Simulation summary

- Pd3S (space group No. 63): r2SCAN meta-GGA electrical resistivity along the a axis at 300 K 18 μΩ·cm, electrical resistivity along the b axis at 300 K 49 μΩ·cm, c-axis resistivity at 300 K 40 μΩ·cm
- Sc2SiTe (space group No. 166): PBEsol + spin-orbit coupling electrical resistivity along the a axis at 300 K 18 μΩ·cm, c-axis resistivity at 300 K 21 μΩ·cm
- B2CHoRh2 (space group No. 139): r2SCAN meta-GGA electrical resistivity along the a axis at 300 K 18 μΩ·cm, c-axis resistivity at 300 K 22 μΩ·cm
- Au2MgPd (space group No. 123): r2SCAN meta-GGA electrical resistivity along the a axis at 300 K 3.9 μΩ·cm, c-axis resistivity at 300 K 9.4 μΩ·cm
- BaGe2Mg2 (space group No. 139): r2SCAN meta-GGA electrical resistivity along the a axis at 300 K 69 μΩ·cm, c-axis resistivity at 300 K 60 μΩ·cm
- As2BaCuMn (space group No. 119): GGA-PBEsol electrical resistivity along the a axis at 300 K 41 μΩ·cm, c-axis resistivity at 300 K 52 μΩ·cm
- Hf2S (space group No. 194): PBEsol + spin-orbit coupling electrical resistivity along the a axis at 300 K 47 μΩ·cm, c-axis resistivity at 300 K 41 μΩ·cm
- HfSeSi (space group No. 129): PBEsol + spin-orbit coupling electrical resistivity along the a axis at 300 K 19 μΩ·cm, c-axis resistivity at 300 K 49 μΩ·cm
- Ni2ScSi2 (space group No. 139): r2SCAN meta-GGA electrical resistivity along the a axis at 300 K 21 μΩ·cm, c-axis resistivity at 300 K 11 μΩ·cm
- FePt4 (space group No. 87): GGA-PBEsol electrical resistivity along the a axis at 300 K 34 μΩ·cm, c-axis resistivity at 300 K 36 μΩ·cm; vs observed: FePt4 (alloy, Fm-3m): resistivity = 107 μΩ cm (295 K, dc four-probe)
- AgAu4Mg2Zn (space group No. 123): r2SCAN meta-GGA electrical resistivity along the a axis at 300 K 6.8 μΩ·cm, c-axis resistivity at 300 K 7.6 μΩ·cm
- L10 IrMn: GGA-PBEsol electrical resistivity along the a axis at 300 K 8.7 μΩ·cm, c-axis resistivity at 300 K 11 μΩ·cm
- AlB2-type NbB2 (space group P6/mmm): r2SCAN meta-GGA electrical resistivity along the a axis at 300 K 10 μΩ·cm, c-axis resistivity at 300 K 9.9 μΩ·cm; vs observed: resistivity = 12 μΩ cm (295 K, handbook value), resistivity = 12 μΩ cm (298 K, probably sintered sample)
- Al3FeRu4 (space group No. 123): GGA-PBEsol electrical resistivity along the a axis at 300 K 12 μΩ·cm, electrical resistivity along the b axis at 300 K 13 μΩ·cm, c-axis resistivity at 300 K 24 μΩ·cm
- Er2Rh3Si (space group No. 166): r2SCAN meta-GGA electrical resistivity along the a axis at 300 K 39 μΩ·cm, c-axis resistivity at 300 K 15 μΩ·cm
- Au2InPd5 (space group No. 139): r2SCAN meta-GGA electrical resistivity along the a axis at 300 K 7.2 μΩ·cm, c-axis resistivity at 300 K 12 μΩ·cm
- SrHg2In2 (space group I4/mmm): r2SCAN meta-GGA electrical resistivity along the a axis at 300 K 18 μΩ·cm, c-axis resistivity at 300 K 27 μΩ·cm
- hexagonal PZr: r2SCAN meta-GGA electrical resistivity along the a axis at 300 K 26 μΩ·cm, c-axis resistivity at 300 K 44 μΩ·cm
- Sr2PdPt2 (space group Immm): r2SCAN meta-GGA electrical resistivity along the a axis at 300 K 18 μΩ·cm, electrical resistivity along the b axis at 300 K 20 μΩ·cm, c-axis resistivity at 300 K 36 μΩ·cm
- GeIn4La3 (space group No. 140): r2SCAN meta-GGA electrical resistivity along the a axis at 300 K 160 μΩ·cm, c-axis resistivity at 300 K 160 μΩ·cm
- Al2Ge2Sr3 (space group No. 71): r2SCAN meta-GGA electrical resistivity along the a axis at 300 K 39 μΩ·cm, electrical resistivity along the b axis at 300 K 52 μΩ·cm, c-axis resistivity at 300 K 640 μΩ·cm
- ThNiSi (space group I41md): PBEsol + spin-orbit coupling electrical resistivity along the a axis at 300 K 84 μΩ·cm, c-axis resistivity at 300 K 120 μΩ·cm
- Er4YAl15 (space group R-3m): r2SCAN meta-GGA electrical resistivity along the a axis at 300 K 20 μΩ·cm, c-axis resistivity at 300 K 16 μΩ·cm
- CuGe4La2Pd (space group No. 38): r2SCAN meta-GGA electrical resistivity along the a axis at 300 K 46 μΩ·cm, electrical resistivity along the b axis at 300 K 41 μΩ·cm, c-axis resistivity at 300 K 81 μΩ·cm
- Ca3Ni7B2 (space group R-3m): r2SCAN meta-GGA electrical resistivity along the a axis at 300 K 36 μΩ·cm, c-axis resistivity at 300 K 14 μΩ·cm
- Nb (space group No. 66): r2SCAN meta-GGA electrical resistivity along the a axis at 300 K 31 μΩ·cm, electrical resistivity along the b axis at 300 K 30 μΩ·cm, c-axis resistivity at 300 K 62 μΩ·cm; vs observed: Nb (Im-3m): resistivity = 14.5 μΩ cm (295 K); Nb (bcc, Im-3m): resistivity = 14.5 μΩ cm
- GeSbTe3 (space group No. 160): PBEsol + spin-orbit coupling electrical resistivity along the a axis at 300 K 30 μΩ·cm, c-axis resistivity at 300 K 39 μΩ·cm
- AuLaSb2 (space group No. 129): PBEsol + spin-orbit coupling electrical resistivity along the a axis at 300 K 30 μΩ·cm, c-axis resistivity at 300 K 140 μΩ·cm
- BY (space group No. 166): r2SCAN meta-GGA electrical resistivity along the a axis at 300 K 38 μΩ·cm, c-axis resistivity at 300 K 58 μΩ·cm
- Ca2MgPt2 (space group No. 71): r2SCAN meta-GGA electrical resistivity along the a axis at 300 K 8.2 μΩ·cm, electrical resistivity along the b axis at 300 K 8.4 μΩ·cm, c-axis resistivity at 300 K 13 μΩ·cm
- Al2NiSc (space group No. 63): r2SCAN meta-GGA electrical resistivity along the a axis at 300 K 12 μΩ·cm, electrical resistivity along the b axis at 300 K 21 μΩ·cm, c-axis resistivity at 300 K 24 μΩ·cm
- La2IrIn8 (space group P4/mmm): r2SCAN meta-GGA electrical resistivity along the a axis at 300 K 18 μΩ·cm, c-axis resistivity at 300 K 47 μΩ·cm